First-principles data

DFT (LDA) run on Ti2AuCu in P4mm finished: V/N = 14.7 A^3/atom
DFT-PBE run on Hf2MnGa3 in Pbcm finished: V/N = 17.3 A^3/atom
DFT-r2SCAN run on Mn2SeO4F2 in C2/c finished: largest local spin magnetic moment μ_spin = 4.600 μB
DFT-PBE run on CdHgPb3Se5 in Imm2 finished: formation energy = -0.37 eV atom⁻¹
PET-OMat-S (machine-learned potential) run on ordered InSb0.875As0.125 in R3 finished: formation energy = -0.04 eV atom⁻¹
DFT-PBEsol run on Hf2CoPt3Si4 in C222 finished: density of electronic states g(E) within roughly 0.2 eV on either side of the Fermi level = 0.534 states/eV per atom, spin polarization P close to the Fermi level = 11.81 %, largest local spin magnetic moment μ_spin = 0.656 μB
DFT-PBE run on ordered Zn0.5Hg0.5Te in R3m, (0001)-plane biaxial strain: -2% finished: lowest zone-center optical phonon frequency (negative if imaginary) = 27.29 cm^-1
DFT-PBEsol run on tetragonal PbTiO3, under 7.5 GPa pressure finished: static dielectric constant κ = 403.9; vs expt.: PbTiO3 (perovskite, P4mm) at ambient pressure: static permittivity 200 (approximate value)
DFT-HSE06 run on AsSbSeTe2, two-dimensional crystal, ε_biax = +6% in plane (remark: doubtful) finished: ionisation energy = 5.66 eV
DFT-PBE run on ordered In0.5Ga0.5N in R-3m (remark: doubtful: the gap is so narrow that the bands may be inverted) finished: orientationally averaged effective hole mass (harmonic average) = 0.641 m0
DFT-PBE run on Mg2TiSiO6 in Cm finished: orientationally averaged effective hole mass (harmonic average) = 3.673 m0
DFT (LDA) run on AuZr2 in I4/mmm finished: V/N = 20.1 A^3/atom; vs expt.: volume 20.52 Å³/atom (diffraction)
WC run on Fe4Co3Ni in P4/mmm, ε_[110] = +1.5%, uniaxial finished: magnetization M = 2.12 Bohr magnetons per atom
DFT-PBE run on α-quartz SiO2, -3% (0001) biaxial strain, out-of-plane dimension fixed (remark: without LO-TO splitting) finished: maximum zone-center phonon frequency (no LO-TO splitting) = 1129 cm^-1; vs expt.: unstrained SiO2 (P3221): highest zone-centre phonon 1157 cm⁻¹ (1.5 K, infrared reflectivity fit)
PET-MAD-S 1.6+D3(BJ) (machine-learned potential) run on CdAs2O6 in P-31m, -1.5% biaxial strain in the (0001) plane finished: strain energy = 6.910 meV per atom, mean biaxial stress (tension positive) = -6.883 GPa
DFT (LDA) run on ordered Sn0.625Ge0.375 in P-43m finished: V/N = 29.1 A^3/atom
DFT (LDA) run on La2Mn3AuSi4 in P-4m2 finished: spin polarization P close to the Fermi level = -18.34 %, largest local spin magnetic moment μ_spin = 2.412 μB
DFT-PBE run on TaNbWSi6 in P2 finished: formation energy = -0.44 eV atom⁻¹
rev-vdW-DF2 run on ordered GeS0.25Se0.5Te0.25 in Pm finished: orientationally averaged effective hole mass (harmonic average) = 0.315 m0
PET-OMAD-S (machine-learned potential) run on ordered InTe0.25Se0.5S0.25 in Fmm2, (001)-plane biaxial strain: -1% finished: V/N = 26.7 A^3/atom
DFT-PBE run on Al3B4N6P in Imm2, (100)-plane biaxial strain: +1% finished: density of electronic states g(E) within roughly 0.4 eV on either side of the Fermi level = 0.078 states/eV per atom, strain energy = 2.876 meV per atom, mean biaxial stress (tension positive) = 5.333 GPa
DFT (LDA) run on Hf4PtSi3 in Pm, (001)-plane biaxial strain: +3% finished: density of electronic states g(E) within roughly 0.2 eV on either side of the Fermi level = 0.611 states/eV per atom
GLLB-SC run on 2H-WSe2 in P63/mmc, (0001)-plane biaxial strain: -2% finished: electron band mass = 0.41 m0
DFT-PBE run on LaFe3Si2 in P6/mmm, +2.4% (0001) biaxial strain, out-of-plane dimension fixed finished: magnetization M = 0.00 Bohr magnetons per atom
DFT-PBE run on HfWSn2O8 in Pmmm finished: density of electronic states g(E) within roughly 0.4 eV on either side of the Fermi level = 0.298 states/eV per atom
PET-OMAD-S (machine-learned potential) run on Al4N3P in P-43m finished: formation energy = -0.98 eV atom⁻¹
DFT-PBE run on SrCr2Sn3 in P21212 finished: unit-cell parameter a = 5.999 Å, b-axis length = 6.003 Å, cell length c = 8.325 Å
DFT-PBEsol run on YAlO3 in I4/mcm finished: formation energy = -3.43 eV atom⁻¹; vs expt.: YAlO3 (perovskite, Pnma): formation enthalpy -1813.4 kJ/mol (298 K)
HSE03 run on ordered Hf0.5Ti0.5TaO4 in Pm, under 8 GPa pressure finished: largest local spin magnetic moment μ_spin = 0.788 μB
PBE+SOC run on TiW in Cmmm, +1.6% (010) biaxial strain, out-of-plane dimension fixed finished: density of electronic states g(E) within roughly 0.2 eV on either side of the Fermi level = 1.432 states/eV per atom, Fermi-surface average of vF = 3.655 10⁵ m/s
PET-OMat-S (machine-learned potential) run on ScPb2TaS6 in Fm-3m finished: formation energy = -0.79 eV atom⁻¹
r²SCAN+D3(BJ) run on Li6In5Ga in P3m1 finished: density of electronic states g(E) within roughly 0.4 eV on either side of the Fermi level = 0.145 states/eV per atom